Computed values

Compound, Symmetry, Case, Functional, Remark, Result, measured
Mg2FeAs2O8, "P2_1/c, #14", -, PBE+U, -, volume 14.1 Å³/atom, -
Li2CO3, C2/m, -, mBJ, doubtful, hole mass (harmonic mean over directions) 3.506 m_e, -
fcc Co, -, -, DFT (PBEsol), doubtful, volume 9.9 Å³/atom, volume 11.13 Å³/atom (diffraction)
Fe7Pt8Ni, "Cmmm, #65", (001)-plane biaxial strain: -2%, EAM (force field), -, volume 12.6 Å³/atom, -
MoCuAl, "Imma, #74", under 12 GPa pressure, DFT (PBEsol), -, density of states within about 0.2 eV of the Fermi level 0.713 states/eV per atom, -
CoAgCu3, "Imm2, #44", -1% uniaxial strain parallel to [010], MACE-MPA-0 (machine-learned potential), -, volume 13.1 Å³/atom, -
Sb4Ga4P5As3, "Cm, #8", -, PET-OMat-S (machine-learned potential), without LO-TO splitting, highest zone-center phonon 317 cm-1, -
PbMg2SeTe2, "Imm2, #44", -, SevenNet-l3i5 (machine-learned potential), -, volume 36.5 Å³/atom, -
Sc2AlN3, "P-3m1, #164", -, GW (G₀W₀@PBE), -, computed smallest direct gap 2.941 eV, -
In2YAlN4, "I-4, #82", -, r2SCAN meta-GGA, -, volume 14.7 Å³/atom, -
Nb2Si3C5, "R3m, #160", -, DFT-LDA, -, density of states within about 0.2 eV of the Fermi level 0.248 states/eV per atom, -
Pd, Fm-3m, -, DFT-LDA, -, bulk modulus 230 GPa, bulk modulus 180.8 GPa (fcc)
Mo6PtAl, Pm-3, -1% uniaxial strain along [001], DFT (PBEsol), -, density 11.03 g/cm³; mean distance to the nearest neighbour 2.505 Å; shortest distance from Mo to its first shell of neighbours 2.404 Å; longest distance from Mo to its first shell of neighbours 3.028 Å; mean transverse strain 0.221 %, -
ZrTi5C2N2, "C2, #5", -, GFN1-xTB (tight binding), -, shear modulus (Hill average) 78.77 GPa; Young's modulus (Hill average) 209.4 GPa; Poisson's ratio (Hill average) 0.329; longitudinal speed of sound in a polycrystal 7.500 km/s; transverse speed of sound in a polycrystal 3.787 km/s; elastic Debye temperature 558.9 K, -
Na11Ag3Fe2O9, "P3, #143", -, r2SCAN meta-GGA, -, largest spin moment on one atom 3.960 μB, -
PbZnTe2, P-4m2, -, DFT-LDA, -, lowest optical phonon at the zone centre (negative if imaginary) 27.88 cm⁻¹, -